Q: What does GW (G₀W₀@PBEsol) give for pyrite-type RuS2 in Pa-3?
A: The theoretical band gap is 0.55 eV.
Measurements on it find a band gap of 1.3 eV (indirect).

Q: What does DFT (PBEsol) give for HgPbSe2 in No. 156?
A: The formation energy per atom is -0.22 eV/atom.

Q: What does rev-vdW-DF2 give for SnZrHfSe6 in No. 156?
A: The theoretical band gap is 0.21 eV.

Task: estimate the DFT-LDA result for RbPF6 in R-3.
Answer: V/N 12.9 Å³ per atom

Q: What does DFT (PBEsol) give for TiHfO4 in No. 119 (remark: doubtful: it includes the strain energy of another functional's geometry)?
A: The formation energy per atom is -3.28 eV/atom.
In experiments on TiHfO4 (orthorhombic alpha-PbO2 type, disordered, Pbcn), the formation enthalpy is -2034 kJ/mol, or -3.513 eV/atom (powder, 298 K, oxide-melt solution calorimetry with tabulated oxide enthalpies).

Task: estimate the DFT (PBEsol) result for Co2LaBaO6 in No. 123 (+2% biaxial strain in the (001) plane).
Answer: V/N 11.5 Å³ per atom

Q: What does DFT (PBE) give for Ni3Pt2Fe2 in No. 139?
A: The formation energy per atom is -0.06 eV/atom.

Task: estimate the DFT-LDA result for Co2Ni2Cu in R3m (-0.75% biaxial strain in the (0001) plane).
Answer: lattice parameter a 2.406 Å, lattice constant c 30.12 Å, ρ_calc 9.855 g/cm3, mean nearest-neighbour distance 2.406 Å, minimum distance from Cu to its nearest neighbors 2.406 Å and longest Cu–neighbour distance in the first coordination sphere 2.485 Å

Task: estimate the DFT (PBEsol) result for SnSi7C8 in P3m1.
Answer: theoretical direct band gap 2.436 eV

Task: estimate the r2SCAN meta-GGA result for ScLa3O6 in No. 8 (remark: doubtful).
Answer: electron band mass 4.55 m_e

Task: estimate the DFT (PBEsol) result for BiLi in No. 123.
Answer: compression modulus 39 GPa

Task: estimate the DFT (PBE) result for Pb2SSe in R-3m (+1.2% biaxial strain in the (10-10) plane).
Answer: lattice constant c 21.41 Å, ρ_calc 7.540 g/cm3, mean nearest-neighbour distance 3.038 Å, minimum distance from Se to its nearest neighbors 3.103 Å, longest Se–neighbour distance in the first coordination sphere 3.113 Å and strain along the (10-10) plane normal -1.054 %

Q: What does DFT (PBE) give for Hf3N2 in No. 160 (+0.8% biaxial strain in the (10-10) plane)?
A: The density of states N(E) averaged over approximately EF ± 0.2 eV is 0.572 states/eV per atom, the strain energy is 1.958 meV/atom and the ⟨σ∥⟩ (tension positive) is 3.033 GPa.

Q: What does DFT (PBE) give for MnBi2Se2Te2 in R3m (+1% biaxial strain in the (0001) plane)?
A: The net spin moment is 0.71 μB per atom.

Task: estimate the rSCAN result for a sheet of CdSeMoO6 (+3% biaxial strain in its plane).
Answer: ionisation energy 8.91 eV

Task: estimate the r2SCAN meta-GGA result for Rb2HgF4 in I4/mmm (at 2 GPa).
Answer: lattice parameter a 4.510 Å, lattice constant c 13.62 Å, ρ_calc 5.363 g/cm3 and mean nearest-neighbour distance 2.363 Å
Experiment gives Rb2HgF4 (I4/mmm) at ambient pressure a = 4.556 Å (single crystal, single-crystal diffraction).

Task: estimate the DFT (PBEsol) result for VTaN2 in No. 8.
Answer: formation energy per atom -0.90 eV/atom

Task: estimate the MEAM (force field) result for Cu.
Answer: Voigt–Reuss–Hill shear modulus 51.49 GPa, VRH-averaged elastic modulus E 137.8 GPa, c11 176.3 GPa, c12 125.2 GPa, c44 82.02 GPa and Hill-averaged Poisson ratio 0.339
As measured, it has a shear modulus of 44 GPa (approximate), a Young's modulus of 120 GPa (fcc), a C11 of 168.4 GPa (fcc), a C12 of 121.4 GPa (single crystal, 300 K), a C44 of 75.6 GPa (fcc, single crystal, 298 K) and a Poisson's ratio of 0.35 (fcc).

Task: estimate the r2SCAN meta-GGA result for Nb4TaHfN6 in No. 6.
Answer: formation energy per atom -1.38 eV/atom

Task: estimate the MACE-MPA-0 (machine-learned potential) result for ZnCu5 in No. 164 (+2.4% biaxial strain in the (11-20) plane).
Answer: V/N 12.8 Å³ per atom

Task: estimate the DFT-LDA result for TaWCSi in R3m (+1% biaxial strain in the (0001) plane).
Answer: density of states N(E) averaged over approximately EF ± 0.2 eV 0.735 states/eV per atom and mean carrier speed at the Fermi energy 4.083 10⁵ m/s

Q: What does DFT (PBE) give for Al2GaBN4 in No. 8?
A: The reciprocal of the direction-averaged inverse hole effective mass is 0.611 m_e.

Q: What does DFT-LDA give for β-SiBr4 (+0.5% biaxial strain in the (100) plane)?
A: The electron band mass is 0.78 m_e.

Q: What does PET-OMAD-S (machine-learned potential) give for Sn2CuAu in No. 164?
A: The Voigt–Reuss–Hill shear modulus is 28.28 GPa, the VRH-averaged elastic modulus E is 76.39 GPa, the c11 is 111.4 GPa, the c12 is 72.66 GPa, the c13 is 62.59 GPa and the c33 is 151.9 GPa.